Ca2PI (R-3m): theory against experiment

Volume
- calculated, GGA-PBEsol: 28.63 Å³/atom
- calculated, PET-OMAD-S (machine-learned potential): 28.53 Å³/atom
- calculated, CHGNet 0.3.0 (machine-learned potential): 30.17 Å³/atom
- calculated, DFT-LDA: 27.36 Å³/atom
- calculated, r²SCAN+rVV10: 29.22 Å³/atom
- calculated, PBE+D3(BJ): 28.5 Å³/atom
- calculated, r²SCAN: 29.75 Å³/atom
- calculated, optB88-vdW: 29.31 Å³/atom
- calculated, GGA-PBE: 30.03 Å³/atom
- calculated, HSE: 29.85 Å³/atom
- calculated, PET-MAD-S 1.6 (machine-learned potential): 29.82 Å³/atom
- calculated, PET-OMat-S+D3(BJ) (machine-learned potential): 28.44 Å³/atom
- calculated, BLYP+D3(BJ): 28.12 Å³/atom
- calculated, PBE+D3: 29.12 Å³/atom
- experiment: 29.75 Å³/atom (diffraction)

Lattice constant a
- calculated, GGA-PBE: 4.31 Å
- calculated, GGA-PBEsol: 4.248 Å
- calculated, r²SCAN: 4.307 Å
- experiment: 4.31 Å

Lattice constant c
- calculated, GGA-PBE: 22.45 Å
- calculated, GGA-PBEsol: 21.99 Å
- calculated, r²SCAN: 22.29 Å
- experiment: 22.19 Å